YSc2In3N6 (P3m1, trigonal); PET-OMat-S (machine-learned potential); min. optical phonon freq. at Γ (imag. as negative) 62.80 cm⁻¹; directionally averaged lattice thermal conductivity κL at 300 K 5.272 W/mK; κL (⊥ c, 300 K) 5.522 W/mK; lattice thermal conductivity parallel to c (300 K) 4.773 W/mK; Tr(κL)/3 at 300 K with zero isotopic mass variance 5.274 W/mK
PtNi4 (I4/m), -4.5% uniaxial strain along [110], other dimensions held; N12; electronic density of states near the Fermi level (within about 0.2 eV) 1.462 states/eV per atom; spin polarization around the Fermi energy -70.71 %; maximum spin magnetic moment on a single atom 0.589 μ_B
AgH3N3C3O3Cl (R3m, rhombohedral); DFT (r2SCAN) (remark: without LO-TO splitting); highest optical phonon frequency at Γ 3335 cm⁻¹
Pt2GeO6 (C2/m, monoclinic); rVV10; volume per atom 12.0 Å3/atom
Ca2CuInS4 (I-42m, tetragonal); DFT (r2SCAN); formation energy from the elements -1.35 eV/atom
K2SnCd2Te4 (C2/m, monoclinic); DFT (r2SCAN); density 4.869 g/cm^3; mean distance to the closest neighbouring atom 3.037 Å; a 17.09 Å; unit cell dimension b 4.611 Å; c-axis length 8.584 Å; β (conventional cell) 110.0 degrees
FeIr2Mg3 (P4/mmm); MS2 (remark: not the ground state); electronic density of states near the Fermi level (within about 0.2 eV) 0.336 states/eV per atom; spin polarization around the Fermi energy -13.62 %; maximum spin magnetic moment on a single atom 2.825 μ_B
Ga3P2As (P-4m2, tetragonal); DFT (r2SCAN) (remark: without LO-TO splitting); highest optical phonon frequency at Γ 380 cm⁻¹
TaNbO2I6 (Cm, monoclinic); r2SCAN+D3(BJ); density 5.646 g/cm^3; mean distance to the closest neighbouring atom 2.420 Å; a 14.74 Å; unit cell dimension b 3.862 Å; c-axis length 12.73 Å; β (conventional cell) 120.0 degrees
VMoNbS6 (Cm, monoclinic), (001)-plane biaxial strain: +2%; rVV10; electronic density of states near the Fermi level (within about 0.2 eV) 0.518 states/eV per atom; E_strain 10.29 meV atom⁻¹; half-trace of the in-plane stress tensor (compression negative) 4.056 GPa
MnP-type nickel monosilicide; hybrid DFT (HSE06); volume per atom 11.8 Å3/atom; vs experiment: volume = 12.15 Å³/atom (diffraction)
Mg2In2O5 (R3m), +1.5% uniaxial strain along [0001]; DFT-PBEsol; E_strain 1.454 meV atom⁻¹; σ_uniaxial (tensile > 0) 2.408 GPa
Sb2InGaS6 (R3, rhombohedral); DFT (r2SCAN); average electron effective mass 4.24 mₑ
BaTiAs2 (P63/mmc), +1.2% biaxial strain in the (0001) plane; vdW-DF3-opt2; electronic density of states near the Fermi level (within about 0.2 eV) 0.304 states/eV per atom
MgTiRuIr (F-43m, cubic); DFT-PBEsol; C44 94.19 GPa; Voigt-Reuss-Hill Poisson ratio ν_VRH 0.303; longitudinal wave velocity of the polycrystalline aggregate 5.501 km/s; S-wave velocity of the polycrystalline material 2.922 km/s; Debye temperature derived from elastic moduli 400.4 K
La2P (Pnnm, orthorhombic); DFT-PBEsol; intrinsic resistivity at 300 K 101.5 μΩ·cm
Mg5S4Te (I-4m2, tetragonal), +2% biaxial (001) strain at constant perpendicular cell length; SG4; static dielectric constant 7.5
Li2MgCdBiSb (Pmm2, orthorhombic), [001], [100] shear strain component = +1.8%; PET-MAD-S 1.6 (machine-learned potential); min. optical phonon freq. at Γ (imag. as negative) 54.04 cm⁻¹
TiTaGe2 (Pmmm, orthorhombic); hybrid DFT (HSE06) (remark: without LO-TO splitting); highest optical phonon frequency at Γ 331 cm⁻¹
Mg2Cd3Te5 (I-4m2, tetragonal), +0.8% uniaxial strain parallel to [100]; optB88-vdW; calculated bandgap energy 1.16 eV; vs experiment: Cd0.6Mg0.4Te (alloy, F-43m): band gap = 2.35 eV (film, 5 K)
CsRbK2OI2 (I4mm, tetragonal); N12; calculated minimum direct band gap 1.469 eV
CrB-type YCo (Cmcm, orthorhombic); DFT-PBEsol; net spin moment 0.28 μB per atom; vs experiment: YCo (amorphous): saturation moment per atom = 0.3 μB (film, 4.2 K)
ReSn4 (I4/mmm, tetragonal); optPBE-vdW; volume per atom 26.0 Å3/atom
Cd2Hg3Te5 (R3m, rhombohedral), (0001)-plane biaxial strain: -3%; DFT (LDA); calculated bandgap energy 0.00 eV